{"compound": "GeSc2Te4", "space_group": "I-4m2, no. 119", "method": "DFT (LDA)", "remark": "without LO-TO splitting", "top zone-centre optical mode [cm-1]": 223}
{"compound": "CoLiCs2F6", "space_group": "R-3m, no. 166", "method": "DFT-PBEsol", "largest on-site spin moment [μ_B]": 2.974}
{"compound": "fluorite-type Al2Pt", "method": "PET-OMat-S (machine-learned potential)", "cell volume per atom [Å³/atom]": 17.6, "observed": "volume = 17.20 Å³/atom (diffraction)"}
{"compound": "Al3InCd2O8", "space_group": "Cm, no. 8", "system": "(001) biaxial strain, ε = +3%", "method": "DFT-PBE", "conduction-band effective mass [m_e]": 0.26}
{"compound": "InScN2", "space_group": "P4/mmm, no. 123", "method": "DFT-PBE", "c33 [GPa]": 276.0, "c44 [GPa]": 125.7}
{"compound": "Mn2SrAs2", "space_group": "P-3m1, no. 164", "system": "(0001) biaxial strain, ε = -2%", "method": "DFT-r2SCAN", "remark": "not the ground state", "magnetization M [μB per atom]": 1.25}
{"compound": "Al3InAs4", "space_group": "R3m, no. 160", "system": "(0001) biaxial strain, ε = +0.8%", "method": "SevenNet-l3i5 (machine-learned potential)", "elastic strain energy [meV per atom]": 1.186, "average in-plane stress (σxx + σyy)/2 (tensile > 0) [GPa]": 0.940}
{"compound": "Cd2CaP2", "space_group": "P-3m1, no. 164", "system": "external pressure of 3 GPa", "method": "DFT-PBE", "directionally averaged hole effective mass (harmonic mean) [m_e]": 0.187}
{"compound": "VSiC2", "space_group": "P63mc, no. 186", "method": "PET-OMat-S (machine-learned potential)", "remark": "without LO-TO splitting", "top zone-centre optical mode [cm-1]": 759}
{"compound": "AlGaAs2", "space_group": "Cm, no. 8", "method": "DFT-r2SCAN", "energy per atom referenced to the Cm atomic arrangement [meV per atom]": -0.501}
{"compound": "vacancy-ordered double perovskite PtRb2Br6", "space_group": "Fm-3m, no. 225", "system": "lattice fixed to that of Rb2SeBr6", "method": "DFT-PBE", "computed minimum direct energy gap [eV]": 1.333}
{"compound": "Zn2SSe", "space_group": "P-4m2", "system": "+2.4% biaxial strain in the (110) plane", "method": "DFT-r2SCAN", "computed minimum direct energy gap [eV]": 1.845}
{"compound": "2H-AlCuO2", "space_group": "P63/mmc, no. 194", "method": "PBE+D3(BJ)+U", "lowest ω_opt(Γ) (< 0 if imaginary) [cm-1]": 60.99}
{"compound": "Sn8Pd3Au5", "space_group": "P-3m1, no. 164", "system": "(0001) biaxial strain, ε = -0.75%", "method": "DFT-r2SCAN", "lattice strain Δd/d0 of the (0001) planes [%]": 0.789}
{"compound": "Sc2Ge2Te5", "space_group": "P-3m1, no. 164", "system": "(0001) biaxial strain, ε = -3%", "method": "B3LYP", "computed bandgap energy [eV]": 1.25}
{"compound": "bcc V", "system": "external pressure of 1.5 GPa", "method": "DFT-PBEsol", "cell volume per atom [Å³/atom]": 12.9, "observed": "V (Im-3m) at ambient pressure: volume = 13.94 Å³/atom (diffraction)"}
{"compound": "InTe", "system": "freestanding sheet", "method": "DFT-PBEsol", "EA [eV]": 3.80}
{"compound": "NaLiC2", "space_group": "Imm2", "system": "+1% biaxial strain in the (010) plane", "method": "PBE+D4", "remark": "doubtful; without LO-TO splitting", "top zone-centre optical mode [cm-1]": 1865}
{"compound": "Cd3Br4Cl2", "space_group": "P-1, no. 2", "system": "(100) biaxial strain, ε = -2.4%", "method": "rev-vdW-DF2", "remark": "doubtful", "directionally averaged hole effective mass (harmonic mean) [m_e]": 1.167}
{"compound": "ZnSiO3", "space_group": "R32, no. 155", "system": "uniaxial strain ∥ [0001]: -3%, transverse dimensions constant", "method": "HSE06@PBE", "computed bandgap energy [eV]": 5.51}
{"compound": "NbVO4", "space_group": "Cmmm, no. 65", "system": "(001) biaxial strain, ε = +3%", "method": "DFT-r2SCAN", "maximum first-shell bond length around vanadium [Å]": 2.107, "lattice strain Δd/d0 of the (001) planes [%]": -3.656}
{"compound": "IrNb3", "space_group": "Pm-3n, no. 223", "system": "(001) biaxial strain, ε = +2.4%", "method": "PBE+SOC", "remark": "doubtful: the k-mesh, or the interpolation on it, may be too coarse", "density of states N(E) averaged over approximately EF ± 0.2 eV [states/eV per atom]": 0.715}
{"compound": "LiAlSn2As4", "space_group": "I-4", "system": "at 3 GPa", "method": "PBE0@PBE", "computed bandgap energy [eV]": 1.93}
{"compound": "ZnHgSeTe", "space_group": "R3m", "method": "SevenNet-0 (machine-learned potential)", "heat of formation [eV atom⁻¹]": -0.36}
{"compound": "ZnCoO2", "space_group": "Cm, no. 8", "system": "(001) biaxial strain, ε = -0.75%", "method": "PBE+U", "magnetization M [μB per atom]": 0.00}
{"compound": "Mn2Sr2O5", "space_group": "Pbam, no. 55", "method": "DFT-r2SCAN", "remark": "not the ground state", "cell volume per atom [Å³/atom]": 12.7, "observed": "volume = 12.58 Å³/atom (diffraction)"}
{"compound": "TiGe2O6", "space_group": "C2, no. 5", "method": "DFT-PBE", "cell volume per atom [Å³/atom]": 16.1}
{"compound": "CdCl2", "system": "freestanding sheet, +0.8% in-plane biaxial strain", "method": "DFT (LDA)", "EA [eV]": 4.07}
{"compound": "HgZnRb4Cl8", "space_group": "Pm, no. 6", "method": "DFT-PBEsol", "remark": "doubtful", "directionally averaged hole effective mass (harmonic mean) [m_e]": 1.309}
{"compound": "AlCuRu", "space_group": "F-43m, no. 216", "system": "(111) biaxial strain, ε = +1.5%", "method": "DFT-PBE", "unit-cell edge length a [Å]": 5.689, "crystal density [g/cm³]": 6.920, "⟨dNN⟩ [Å]": 2.447, "d_min(Ru–first shell) [Å]": 2.448, "maximum first-shell bond length around ruthenium [Å]": 2.469, "lattice strain Δd/d0 of the (111) planes [%]": -2.424}
{"compound": "Al5BN6", "space_group": "P3m1", "system": "at 2.5 GPa", "method": "DFT-r2SCAN", "conduction-band effective mass [m_e]": 0.37}
{"compound": "Ga2Co6Mn3Si", "space_group": "I4/mmm, no. 139", "system": "(001)-plane biaxial strain: +1%, cell clamped out of plane", "method": "DFT-PBEsol", "density of states N(E) averaged over approximately EF ± 0.4 eV [states/eV per atom]": 0.510, "near-EF spin polarization [%]": 65.27, "largest on-site spin moment [μ_B]": 2.832, "average in-plane stress (σxx + σyy)/2 (tensile > 0) [GPa]": 4.681}